When FeCoPtNi (space group Pmmm, No. 47) (-1.6% [001] uniaxial strain) is calculated with PBE (remark: doubtful), the mean magnitude of the group velocity on the Fermi surface is 3.489 10⁵ m/s.
When cubic strontium titanate (space group Pm-3m, No. 221) is calculated with PBEsol, the average ε∞ is 6.357, the n∞ (orientational average) is 2.521 and the birefringence (ne − no) is 0.000. Measurements on it find an electronic permittivity of 6.1 (from refractive index squared) and a refractive index of 2.41 (visible light). Measurements on SrTiO3 (phase not stated) find a size of the birefringence of 0.0024 (single crystal, fully 18O-substituted, approximate low-temperature maximum, under 1.40 kV/cm along [110], rotating analyzer).
We ran Stillinger-Weber (force field) on CdZnS2 (space group P-4m2) and found that its minimum optical phonon frequency ω_min at the Γ point (imaginary modes negative) is 131.6 cm^-1.
When moissanite-6H (silicon carbide) (input structure: variant 2 in space group P63mc) is calculated with Tersoff (force field), the ΔE relative to P3m1 is 0.00 meV per atom.
When Ca2AgSn (space group Amm2, No. 38) is calculated with PBEsol, the average volume per atom is 27 Å^3/atom.
We ran PW91 on iridium monosilicide (IrSi) (space group Pm-3m, No. 221) (in the CoSi lattice) (remark: without LO-TO splitting) and found that its highest optical phonon frequency at Γ is 355 cm^-1.
We ran LDA on TiMoN2 (space group P6_3/mmc, No. 194) ((0001) plane strained biaxially by -1%) and found that its average volume per atom is 9 Å^3/atom.
We ran PBE on Ti4MoCN4 (space group R3m, No. 160) and found that its formation energy from the elements is -1.3 eV/atom.
We ran PBE+D3(BJ) on MgCdZn2S4 (space group P3m1, No. 156) (+1.5% [11-20] uniaxial strain) and found that its hole effective mass mh* harmonically averaged over directions is 0.546 m0, its E(ε) − E(0) is 1.028 meV per atom and its tension-positive uniaxial stress is 0.927 GPa.
When Ga4P3As (space group Pmm2) is calculated with HSE06, the computed band gap is 2.0 eV. When GaP0.75As0.25 (alloy, F-43m) is measured, the band gap is 2.12 eV (300 K, indirect, single-crystal epitaxial film, optical measurement).
We ran WC on CdZn3O4 (space group P3m1, No. 156) and found that its average volume per atom is 13 Å^3/atom.
When Fe2Ni5 (space group R-3m, No. 166) ((11-20) plane strained biaxially by +1.5%) is calculated with PBEsol, the magnetic moment per atom is 1.1 μB/atom.
We ran PBEsol on TaNb3N4 (space group P-6m2) and found that its average volume per atom is 11 Å^3/atom.
We ran GFN1-xTB (tight binding) on In3P2As (space group Cc, No. 9) (-0.5% [001] uniaxial strain) and found that its average volume per atom is 27 Å^3/atom.
We ran PBEsol on SnSiO4 (space group P2_1, No. 4) (under uniaxial strain of +1.5% in the [001] direction, other dimensions fixed) (remark: doubtful) and found that its hole effective mass mh* harmonically averaged over directions is 5.138 m0.
When C15 NbCo2 ((001) plane strained biaxially by -2%) is calculated with PBE, the average volume per atom is 12 Å^3/atom. In experiments on unstrained NbCo2 (Fd-3m), the volume is 12.95 Å³/atom (diffraction).
We ran PBEsol on Cu3Au-type Pt3Cd and found that its average volume per atom is 16 Å^3/atom.
We ran PET-OMat-S (machine-learned potential) on silver (Ag) and found that its average volume per atom is 18 Å^3/atom. Experimentally, Ag (Fm-3m) has a volume of 17.06 Å³/atom (diffraction).
When Au3TaSe2Te2 (space group Cmm2, No. 35) is calculated with PBEsol (remark: without LO-TO splitting), the highest optical phonon frequency at Γ is 243 cm^-1.
We ran SevenNet-l3i5 (machine-learned potential) on Hf4GeAlC2 (space group P-6m2, No. 187) and found that its formation energy from the elements is -0.8 eV/atom.
We ran PBEsol on Hf2TiN2O (space group I4/mmm, No. 139) (under 8 GPa pressure) and found that its length of lattice vector a is 3.107 Å, its c is 13.04 Å, its ρ_calc is 11.84 g/cc, its average nearest-neighbour interatomic distance is 2.153 Å, its shortest center-to-vertex distance in the N coordination polyhedron is 2.140 Å and its longest center-to-vertex distance in the N coordination polyhedron is 2.215 Å.
We ran PBEsol on TiNbRuAl (space group F-43m, No. 216) and found that its mean density of states in a window of roughly ±0.2 eV centred on EF is 1.295 states/eV per atom and its mean magnitude of the group velocity on the Fermi surface is 2.488 10⁵ m/s.
When a free-standing 2D crystal of WMo2S6 is calculated with revPBE, the ionization potential is 5.7 eV.
When a sheet of MoReS4 is calculated with r2SCAN, the formation energy from the elements is -0.7 eV/atom.
When AgCuAl (space group Imm2, No. 44) is calculated with MACE-MPA-0 (machine-learned potential), the bulk modulus is 98 GPa.
When YHfZr2 (space group P3m1, No. 156) is calculated with MACE-MPA-0 (machine-learned potential) (remark: without LO-TO splitting), the highest optical phonon frequency at Γ is 123 cm^-1.
We ran r2SCAN+rVV10 on a free-standing 2D crystal of WMoS3Se (remark: doubtful) and found that its ionization potential is 6.1 eV.
When Ni2GeSi (space group P2_1/m, No. 11) is calculated with LDA (remark: doubtful: it includes the strain energy of another functional's geometry), the formation energy from the elements is -0.5 eV/atom.
When wurtzite gallium arsenide (space group P6_3mc, No. 186) is calculated with PBE, the length of lattice vector a is 4.053 Å, the c is 6.681 Å, the ρ_calc is 5.054 g/cc and the average nearest-neighbour interatomic distance is 2.487 Å. As measured, it has a = 3.989, c = 6.564 Å (powder). As measured, GaAs (F-43m) has a density of 5.3161 g/cm³ (298 K, given as specific gravity).
When CuGaOSe (space group R3m, No. 160) (under 1.5 GPa pressure) is calculated with PBEsol, the length of lattice vector a is 3.520 Å, the c is 17.72 Å, the ρ_calc is 5.981 g/cc, the average nearest-neighbour interatomic distance is 2.115 Å, the shortest center-to-vertex distance in the Cu coordination polyhedron is 2.054 Å and the longest center-to-vertex distance in the Cu coordination polyhedron is 2.287 Å.
When Co3P2O9 (space group I4cm) is calculated with PBE+U, the length of lattice vector a is 9.108 Å and the c is 8.947 Å.
When PtNiTe2 (space group R3m, No. 160) ((0001) plane strained biaxially by +0.75%) is calculated with LDA, the mean density of states in a window of roughly ±0.2 eV centred on EF is 0.546 states/eV per atom, the mean magnitude of the group velocity on the Fermi surface is 6.492 10⁵ m/s, the E(ε) − E(0) is 1.151 meV per atom and the mean in-plane normal stress in the tension-positive convention is 1.188 GPa.